Computed values

Mg4Rb2KCsAs4 (space group I4mm, tetragonal) was studied in PBEsol (remark: doubtful), where its mean electronic dielectric constant ε∞ equals 7.091 and its directionally averaged long-wavelength refractive index equals 2.663.
Within LDA, Ti2TaCN2 (space group Cm, monoclinic) is found to have a magnetic moment of 0.00 μB/atom.
Within HSE06, ZnHg2MgSe4 (space group P-42m, tetragonal) is found to have a calculated minimum direct band gap of 1.181 eV and a directional harmonic mean hole mass ⟨1/mh*⟩⁻¹ of 0.233 m₀.
TiMnF6 (space group P-1, triclinic) was studied in vdW-DF2, where its highest spin magnetic moment among all atomic sites equals 4.484 μ_B.
Within r2SCAN, AuAl (space group P-3m1, trigonal) ((2,2) superlattice) is found to have a c-axis resistivity scaling figure of merit (ρ0λ) of 15.85 10⁻¹⁶ Ω m².
Co3Fe2Ge (space group P-3m1, trigonal) was studied in HSE06, where its DOS near EF (about ±0.2 eV) equals 0.115 states/eV per atom, its spin polarization around the Fermi energy equals 98.64 % and its highest spin magnetic moment among all atomic sites equals 3.315 μ_B.
Within r²SCAN+SOC, MoVB4 (space group P6/mmm) is found to have a ΔEf of -0.52 eV atom⁻¹.
Within PBEsol, NbHf3C2N2 (space group P4mm, tetragonal) (remark: without LO-TO splitting) is found to have a maximum zone-center phonon frequency (no LO-TO splitting) of 592 1/cm.
InSCl (space group P3m1, trigonal) was studied in HSE06+D3, where its V/N equals 28.7 A^3/atom.
Hg6S3Se2Te (space group R3m, rhombohedral) was studied in PBEsol, where its ΔEf equals -0.17 eV atom⁻¹.
Within SCAN, LiNaSe (space group R-3m, rhombohedral) is found to have a calculated E_gap of 3.23 eV.
Within optB88-vdW, Rb4HClBr2 (space group P2/m) is found to have a bulk elastic modulus of 15 GPa.
Within TM, Ba2SrSc (space group Pmmm) is found to have a V/N of 45.2 A^3/atom.
Within DD-r²SCANH, Mg2H2O3 (space group P-3m1, trigonal) (under uniaxial strain of -1% in the [11-20] direction) is found to have a calculated E_gap of 8.12 eV.
Within r2SCAN, fluorite-type NiSi2 (under uniaxial strain of +3% in the [110] direction) is found to have a V/N of 13.1 A^3/atom. Experiment gives unstrained NiSi2 (Fm-3m) a volume of 13.17 Å³/atom (diffraction).
Ba2AuP (space group Fm-3m) was studied in SOGGA11, where its bulk elastic modulus equals 29 GPa.
GaIn5As3PSb2 (space group P1, triclinic) ((010) biaxial strain, ε = -2.4%) was studied in r2SCAN, where its strain energy per atom equals 8.784 meV/atom and its mean biaxial stress (tension positive) equals -2.075 GPa.
AlCdSbSe (space group R3m, rhombohedral) ((0001) biaxial strain, ε = -2%) was studied in optB88-vdW, where its lowest q = 0 optical phonon frequency ν_opt (minus sign if imaginary) equals 42.04 1/cm.
Within r²SCAN+D3(BJ), AlGaO3 (space group R3m, rhombohedral) is found to have a lowest q = 0 optical phonon frequency ν_opt (minus sign if imaginary) of 129.4 1/cm.
Within HSE06, Al3InP2Sb2 (space group R3m, rhombohedral) is found to have an a of 4.193 angstrom, a cell length c of 41.02 angstrom, a density ρ of 3.998 g/cm3, a mean NN distance of 2.483 angstrom, a shortest center-to-vertex distance in the Al coordination polyhedron of 2.359 angstrom and a maximum first-shell bond length around aluminum of 2.654 angstrom.
RbMg4P2Bi (space group R-3m, rhombohedral) was studied in optB86b-vdW, where its average electron effective mass equals 0.12 m₀.
YMn2Cu (space group R3m) was studied in PBEsol, where its average Fermi velocity equals 1.810 10⁵ m/s, its shear modulus (VRH average) equals 51.75 GPa, its aggregate Young's modulus Y (VRH) equals 136.2 GPa, its C11 equals 235.4 GPa, its C12 equals 93.99 GPa and its C13 equals 78.68 GPa.
Within BEEF-vdW, Ta2Ti2CN (space group Imm2) is found to have a DOS near EF (about ±0.2 eV) of 0.514 states/eV per atom.
Within r2SCAN, Ga2InPSb2 (space group P3m1, trigonal) is found to have a ΔEf of -0.20 eV atom⁻¹.